Task: estimate the DFT-PBE result for MnPt8Fe7 [Cmmm].
Answer: magnetic moment per atom 1.64 Bohr magnetons per atom

Q: What does AM05 give for Zr2BaSrO6 [P4/mmm]?
A: The V/N is 14.4 Å^3/atom.

Task: estimate the PBE+D2 result for FeMnTi2 [P4/mmm].
Answer: density of states within about 0.2 eV of the Fermi energy 0.620 states/eV per atom, average Fermi velocity 3.909 10⁵ m/s, spin polarization near the Fermi level -45.73 % and maximum local spin moment 0.758 Bohr magnetons

Task: estimate the DFT-PBE result for Zn2Cd2MgO5 [C2/m] (-1.5% [100] uniaxial strain).
Answer: calculated minimum vertical band gap 1.400 eV

Q: What does PBE+D3 give for GaInP2 [P3m1] (biaxially strained by +1.6% in the (0001) plane)?
A: The energy difference ΔE with respect to the unstrained lattice is 5.407 meV per atom and the avg. in-plane stress (+ = tension) is 2.265 GPa.

Q: What does PBE+D4 give for montroydite (HgO) [Pnma]?
A: The V/N is 17.0 Å^3/atom.
As measured, it has a volume of 16.07 Å³/atom (diffraction).

Q: What does PET-OMat-S (machine-learned potential) give for ferroelectric NbLiO3 [R3c]?
A: The V/N is 11.1 Å^3/atom.
In experiments on NbLiO3 (R3c), the volume is 10.55 Å³/atom (diffraction).

Task: estimate the DFT-r2SCAN result for Rh3Si2 [P-3m1] (+2% biaxial strain in the (0001) plane, other dimensions held).
Answer: average nearest-neighbor distance ⟨d_NN⟩ 2.440 angstrom, shortest Si–neighbor distance in the first coordination shell 2.413 angstrom and longest Si bond length in the first coordination shell 2.641 angstrom

Q: What does PET-OMat-S (machine-learned potential) give for AlGa3P2As2 [R3m]?
A: The heat of formation is -0.40 eV per atom.

Q: What does CHGNet 0.3.0 (machine-learned potential) give for SiO2 [C2221] (+2% biaxial strain in the (001) plane)?
A: The energy difference ΔE with respect to the unstrained lattice is 2.019 meV per atom and the avg. in-plane stress (+ = tension) is 1.003 GPa.

Task: estimate the PET-OMAD-S (machine-learned potential) result for Ta2Nb4C3 [C2/m].
Answer: V/N 13.8 Å^3/atom

Task: estimate the DFT-PBEsol result for LiCu4BiO4 [C2] (-0.5% biaxial strain in the (001) plane).
Answer: calculated minimum vertical band gap 1.005 eV

Q: What does PET-MAD-S 1.6 (machine-learned potential) give for fcc Nb?
A: The E − E_bcc is 339.9 meV per atom.

Q: What does DFT (LDA) give for a sheet of InCl3?
A: The calculated band gap E_g is 3.56 eV.

Task: estimate the DFT-r2SCAN result for Zr2SiGeO8 [Imm2].
Answer: harmonic average of the effective mass of holes over crystal directions 1.750 m_e

Task: estimate the GFN1-xTB (tight binding) result for bct Sn [I4/mmm] (-3.6% [100] uniaxial strain).
Answer: V/N 20.3 Å^3/atom
Experiment gives unstrained Sn (I4/mmm) a volume of 29.51 Å³/atom (diffraction).